Simulation summary

Task: estimate the GGA-PBEsol result for FeCoO₂ (#10) (-2.25% biaxial strain in the (100) plane) (remark: doubtful: the average over energy may be far from the value at the Fermi level itself, and can even change the other way).
Answer: density of states within about 0.4 eV of the Fermi energy 0.555 states/eV per atom

Q: What does GGA-PBE give for Lu₂ScTl₉ (#164)?
A: The density of states within about 0.4 eV of the Fermi energy is 0.516 states/eV per atom.

Q: What does revPBE give for Mg3PdAu8 (P-4m2)?
A: The density of states within about 0.4 eV of the Fermi energy is 0.299 states/eV per atom.

Task: estimate the vdW-DF-cx result for Hf₆NbC₄N₃ (#160) (-1% biaxial strain in the (11-20) plane).
Answer: density of states within about 0.4 eV of the Fermi energy 0.210 states/eV per atom

Q: What does TPSS give for Cu₂CoSiS₄ (#121) (at 10 GPa)?
A: The density of states within about 0.4 eV of the Fermi energy is 0.285 states/eV per atom and the maximum site-projected spin moment is 1.901 Bohr magnetons.

Task: estimate the revTPSS result for ZrWO₂ (#174).
Answer: density of states within about 0.4 eV of the Fermi energy 0.573 states/eV per atom

Q: What does r2SCAN meta-GGA give for PtFe (#166) (-3% biaxial strain in the (0001) plane, other dimensions held) (remark: not the ground state)?
A: The density of states within about 0.4 eV of the Fermi energy is 0.833 states/eV per atom and the maximum site-projected spin moment is 2.851 Bohr magnetons.
When unstrained PtFe (P4/mmm) is measured, the ordered moment is 2.8 μB (for Fe).

Task: estimate the GGA-PBE result for FeCo₂Pt (#8) (+0.75% uniaxial strain along [001]).
Answer: density of states within about 0.4 eV of the Fermi energy 1.101 states/eV per atom, degree of spin polarisation around EF -57.66 %, maximum site-projected spin moment 2.818 Bohr magnetons, ΔE vs. the undeformed cell 0.598 meV atom⁻¹ and tension-positive uniaxial stress 2.211 GPa

Task: estimate the DFT-LDA result for Al₃B₃N₄P₂ (#38) (remark: doubtful: the average over energy may be far from the value at the Fermi level itself, and can even change the other way).
Answer: density of states within about 0.4 eV of the Fermi energy 0.108 states/eV per atom

Task: estimate the revPBE result for ordered Ta₀.₇₅Nb₀.₂₅C (#47).
Answer: density of states within about 0.4 eV of the Fermi energy 0.314 states/eV per atom

Q: What does r2SCAN meta-GGA give for Co₄B₃ (#15)?
A: The density of states within about 0.4 eV of the Fermi energy is 0.755 states/eV per atom, the degree of spin polarisation around EF is -53.14 % and the maximum site-projected spin moment is 1.073 Bohr magnetons.

Q: What does DFT-LDA give for ZrGe2SiSe8 (C2/m)?
A: The density of states within about 0.4 eV of the Fermi energy is 0.356 states/eV per atom.

Q: What does optB88-vdW give for TiHf₂NbSe₈ (#35)?
A: The density of states within about 0.4 eV of the Fermi energy is 0.508 states/eV per atom.

Task: estimate the DFT-LDA result for AgCuO4 (Imma).
Answer: density of states within about 0.4 eV of the Fermi energy 0.741 states/eV per atom and maximum site-projected spin moment 0.007 Bohr magnetons

Task: estimate the GGA-PBE result for TiCo2Ta (P4/mmm) (+3.6% shear strain between [001] and [110]).
Answer: density of states within about 0.4 eV of the Fermi energy 0.870 states/eV per atom and maximum site-projected spin moment 0.966 Bohr magnetons

Task: estimate the GGA-PBE result for TaWMo₂Si₈ (#119).
Answer: density of states within about 0.4 eV of the Fermi energy 0.245 states/eV per atom